Calculated properties

Formula	Symmetry	Theory	Volume [Å³ per atom]	measured
tetragonal ZnHfN2	No. 141	r2SCAN	11.3	-
orthorhombic Y2(CO3)2(C2O4)·2H2O	No. 63	r2SCAN+rVV10	12.5	-
monoclinic BaFe2S3	No. 6	r2SCAN	22.5	BaFe2S3 (Cmcm): volume 21.70 Å³/atom (diffraction)
tetragonal TaAs	No. 109	r2SCAN	17.3	-